Computed values

Al2SnGeS6 in Fdd2, (131) surface; r2SCAN+rVV10; surface energy: 0.45 J/m²
ReTc3 in P63/mmc; DFT (r2SCAN); density: 13.91 g/cm³; energy above competing phases: 11 meV/atom; cohesive energy: 6.53 eV/atom; states at Fermi level: 0.90 per eV per atom
ZrMoO₄ in I4₁/amd, no. 141; r2SCAN+U; volume: 10.5 Å³ per atom
ScIn3S6 in R3; r2SCANh; net moment: 0.00 μB per atom
LuBi(BO₃)₂ in R3̄, no. 148; DFT (r2SCAN); energy of formation: -2.65 eV per atom
CoNi in Fd3̄m, no. 227; DFT (r2SCAN); bulk modulus: 220 GPa
Na₂(BH₄)F in R3m, no. 160; DFT (r2SCAN); volume: 9.7 Å³ per atom
Co₂Al in P3̄m1, no. 164; DFT (r2SCAN); largest atomic moment: 2.23 μB; magnetisation: 0.97 T; size of the spin polarisation at Fermi level: 22 %; lead of parallel spins over the best other order: 59 meV per magnetic atom
Ti₄Co₄Ge₇ in I4/mmm, no. 139, (310) face, ISPIN = 1; DFT (r2SCAN); work function: 4.42 eV
BaFe2H6 in P6/mmm; DFT (r2SCAN) (remark: the magnetic order is undecided); largest atomic moment: 2.26 μB
NdCoZn4 in P-6m2, (11-20) surface; DFT (r2SCAN); surface energy: 1.26 J/m²
NdOsCl in P-3m1; vdW-DF-cx; volume: 26.1 Å³ per atom
Sr2MnTeO6 in P21/c; r2SCAN+U; density: 5.78 g/cm³; energy above competing phases: -39 meV/atom
L12 TaCo₃; DFT (r2SCAN); mass that the first step takes up as S: 14.3 %
kesterite Ag₂ZnSnTe₄, light: sun, lifetime: 1, gap: HSE06, bands: hse06; a photovoltaic cell's simulation (drift-diffusion, with HSE06's gap and carriers and r2SCAN's spectrum); cell efficiency in sunlight: 5.71 %; open-circuit voltage in sunlight: 0.25 V; short-circuit current per watt in sunlight: 401 mA/W; fill factor in sunlight: 57 %
AlSiSe₃ in P3̄1m, no. 162; derived from diffusion Monte Carlo on cohesion (with LDA's fixed nodes) and from the RPA on formation and cohesion (on r2SCAN's orbitals); shortfall of the RPA's cohesive energy: 0.21 eV per atom
Ba3As14 in P21/c; SCAN; volume: 28.7 Å³ per atom [experiment: volume 27.58 Å³/atom (diffraction)]
Cu₂Ga₂Te₃Se in C2, no. 5; hybrid DFT (HSE06); calculated band gap: 1.27 eV
AgPtO₂ in P2/m, no. 10; AFQMC on cohesion (with the RPA's size correction); cohesive energy by AFQMC: 3.99 eV per atom; share of the cohesive energy that comes from correlation: 64 %
Sc₃Ir₄Zn in P4/mmm, no. 123; DFT (r2SCAN); density: 12.76 g/cm³; energy above competing phases: 3 meV/atom; cohesive energy: 6.17 eV/atom; states at Fermi level: 0.26 per eV per atom
KZrS₂F in Pnma, no. 62, (100) face; r2SCAN+rVV10; ionization potential: 3.49 eV
Ba2NiH5 in P4/nmm, double counting: fixed, bands: pbesol, kelvin: 600; PBEsol+DMFT at 600 K with a fixed double counting; magnetic ions' share of the states at the poorer edge of the gap by DMFT, taken as 0 if there is no gap or a wide band sets it: 0.00 %
AuAsS in P2₁/c, no. 14; vdW-DF3-opt2; energy of formation: 0.09 eV per atom
monoclinic copper germanium sulfide; r2SCANh; volume: 18.3 Å³ per atom
LiSr₂GaAs₂F₂ in P4̄m2, no. 115; hybrid DFT (HSE06); calculated band gap: 1.63 eV
FeCu₂Al₄ in I4/mmm, no. 139; DFT (r2SCAN); volume: 13.9 Å³ per atom
MnFeSi₂ in P2₁, no. 4, (102) face; DFT (r2SCAN); surface energy: 1.91 J/m²
Sc3OsO in Cmcm; DFT (r2SCAN); bulk modulus: 136 GPa
Sb2Se in P-3m1, (0001) surface; r2SCAN+rVV10; surface energy: 0.21 J/m²
Fe3Co4Al in P4/mmm, (112) surface; DFT (r2SCAN); surface energy: 2.66 J/m²
Mn₆AlGe in C2/m, no. 12; DFT (r2SCAN); volume: 14.1 Å³ per atom
Mg₂FePtO₆ in R3, no. 146; hybrid DFT (HSE06); net moment: 0.00 μB per atom